TiSTe (space group P3m1), sheet, 2 layers
functional: DFT (LDA)
E_vac − E_F: 5.36 eV

ordered SrHf0.25Zr0.25Ti0.5O3 (space group I4/mmm)
functional: LAK
remark: doubtful
m_h* (harmonic average over directions): 1.345 m₀

GaAl5As4Sb2 (space group P1), neutral Sb vacancy (next to 3 Al and 1 Ga), 24-atom cell, from the pure elements
functional: PET-OMAD-S (machine-learned potential)
ΔE_f: 2.88 eV

Al1 Mo6 Pt1 (space group Pm-3), neutral Al_Pt defect, 32-atom cell, from the pure elements
functional: PET-MAD-S 1.6 (machine-learned potential)
ΔE_f: -0.07 eV

monoclinic KO3Cl (space group P21/m), (010) surface, 16.8 Å film
functional: DFT-r2SCAN
E_vac − E_VBM: 6.94 eV

ordered YSc0.5Al1.5N3 (space group Pmmm)
functional: PET-OMat-S (machine-learned potential)
remark: doubtful: the cell and its end members may not have kept one structure
formation energy referenced to the Pmmm phases of YSc2N3 and YAl2N3: 104.2 meV/atom

In2PSb (space group R-3m), (11-20) surface, 4.0 Å film
functional: DFT-PBE
DOS within ~0.2 eV of E_F: 0.286 states/eV per atom

Ag1 Na3 S1 Sb4 Se7 (space group Cm)
functional: PET-OMat-S (machine-learned potential)
polycrystalline shear wave velocity: 1.746 km/s
Debye temperature from elastic constants: 193.0 K

C6 Nb1 Ta2 Ti2 V1 (space group Amm2)
functional: r²SCAN+rVV10
DOS within ~0.4 eV of E_F: 0.374 states/eV per atom

Cd3ZnS4 (space group P3m1), P substituting for S (site 1 of 4), under -2.4% of biaxial strain in the (0001) plane (on the ordered crystal's own axes), 25% P
functional: DFT (LDA)
calculated HOMO-LUMO gap: 0.000 eV

B2 CuZn, (110) surface, 10.5 Å film
functional: DFT-PBEsol
E_vac − E_F: 4.82 eV

Si1 Te6 Ti2 (space group C2/m), (010) surface, 3.6 Å film
functional: DFT-PBE
EA: 4.72 eV

I1 In1 (space group Cmcm), (001) surface, 11.7 Å film
functional: DFT-PBEsol
mean NN distance: 3.189 Å
z_max − z_min of the slab's atomic positions: 9.339 Å
minimum interatomic distance: 3.143 Å

ordered Hf0.5Zr0.5O2 (space group P21), (001) surface, 5.2 Å film
functional: PET-MAD-S 1.6+D3(BJ) (machine-learned potential)
E_surf: 3.04 J/m2

S1 Se1 W1 (space group R3m), 2D slab, 2 layers
functional: RPBE
calculated lowest direct band-gap energy E_dir: 1.115 eV
measured: S1 Se1 W1 (alloy, P63/mmc): optical gap = 1.77 eV (1 layer, micro-photoluminescence peak)

Co9 Eu1 Si2 (space group I41/amd)
functional: DFT-r2SCAN
maximum site-projected spin moment: 6.429 μB

Ag2 Hg1 Si1 Te4 (space group I-42m)
functional: PET-OMAD-S (machine-learned potential)
elastic constant C44: 18.33 GPa
VRH Poisson's ratio: 0.359
longitudinal acoustic velocity (polycrystalline average): 3.143 km/s
polycrystalline shear wave velocity: 1.475 km/s
Debye temperature from elastic constants: 157.7 K

Hf4C3N (space group Pm-3m), Y substituting for Hf (next to 4 C and 2 N), 25% Y
functional: DFT-r2SCAN
cell parameter a: 4.696 Å
average distance from the dopant site to its 6 nearest neighbors: 2.348 Å
change in cell volume per atom: 6.177 %

Mg3H4O5 (space group P-3m1), Bi substituting for Mg (site 1 of 2), 1 in 12
functional: DFT-PBEsol
calculated maximum bandgap in the neighbourhood of the Fermi energy: 1.659 eV
calculated HOMO-LUMO gap: 0.000 eV

Li2AlBS4 (space group I-4)
functional: DFT-r2SCAN
remark: doubtful: it includes the strain energy of another functional's geometry
formation energy referenced to the I-42d phases of LiBS2 and LiAlS2: 25.91 meV/atom

Co1 Fe1 Ni2 (space group Pmm2)
functional: MEAM (force field)
Voigt–Reuss–Hill shear modulus: 79.39 GPa
E_VRH: 209.9 GPa
VRH Poisson's ratio: 0.322
longitudinal acoustic velocity (polycrystalline average): 5.947 km/s
polycrystalline shear wave velocity: 3.046 km/s
Debye temperature from elastic constants: 453.2 K

YCl (space group R-3m), sheet, 2 layers
functional: r²SCAN+D3(BJ)
cleavage energy: 0.23 J/m2

C1 Hf1, slab model of the (001) surface, about 12 Å thick, with Zr for the outermost Hf
functional: DFT (LDA)
DOS within ~0.2 eV of E_F: 0.161 states/eV per atom

LiFeAs, (100) film, about 8 Å thick, with Ag for the outermost Li
functional: DFT-PBE
E_vac − E_F: 4.66 eV